formula & space group & case & theory & remark & maximum zone-center phonon frequency (no LO-TO splitting) [cm^-1] & experimental value \\
\hline
ordered Sn$_{0.5}$Si$_{0.5}$O$_{2}$ & P321, trigonal & - & rigid-ion Morse (force field) & without LO-TO splitting & 1046 & - \\
GaBSb$_{2}$ & P3m1, trigonal & - & revPBE & without LO-TO splitting & 521 & - \\
ordered Mg$_{0.25}$Zn$_{0.75}$O & Cm, monoclinic & biaxial ε$_{∥}$ = -1.2%, (100) plane & rigid-ion Morse (force field) & without LO-TO splitting & 661 & - \\
rutile SnO$_{2}$ & P4$_{2}$/mnm, tetragonal & - & rigid-ion Morse (force field) & without LO-TO splitting & 857 & highest zone-centre phonon 781 cm⁻¹ (Raman) \\
CdCrF$_{4}$ & I4/mcm, tetragonal & - & PET-OMat-S (machine-learned potential) & without LO-TO splitting & 446 & - \\
ordered Si$_{0.5}$Sn$_{0.5}$ & P6$_{3}$mc, hexagonal & biaxial ε$_{∥}$ = -0.5%, (0001) plane & PBE & without LO-TO splitting & 339 & - \\
YCuSe$_{2}$ & P2$_{1}$/c, monoclinic & - & PET-OMat-S+D3(BJ) (machine-learned potential) & without LO-TO splitting & 216 & - \\
Pb$_{2}$GaVO$_{6}$ & P4/mmm, tetragonal & - & PET-MAD-S 1.6 (machine-learned potential) & without LO-TO splitting & 693 & - \\
CuAl3 & C2/m & - & RPBE & without LO-TO splitting & 349 & - \\
NaMgAs & P4/nmm, tetragonal & [100] axis strained by -1.5%, remaining dimensions unchanged & PBEsol & without LO-TO splitting & 315 & - \\
TlMgLaMoO$_{6}$ & F$\bar{4}$3m, cubic & - & PET-OMat-S+D3(BJ) (machine-learned potential) & without LO-TO splitting & 790 & - \\
rock-salt ScSe & Fm-3m & - & WC & without LO-TO splitting & 239 & - \\
YSc$_{4}$InN$_{6}$ & Cm, monoclinic & sheared by +3.6% between the [010] and [001] axes & PBEsol & without LO-TO splitting & 640 & - \\
K$_{2}$PdC$_{2}$ & P$\bar{3}$m1, trigonal & - & PBEsol & without LO-TO splitting & 1849 & highest zone-centre phonon 1850 cm⁻¹ (powder, Raman) \\
Al$_{6}$C$_{5}$ & C2/m, monoclinic & - & SevenNet-0 (machine-learned potential) & without LO-TO splitting & 756 & - \\
HfZrSe4 & C2/m & +0.5% biaxial strain in the (100) plane & PET-OMat-S+D3(BJ) (machine-learned potential) & without LO-TO splitting & 242 & - \\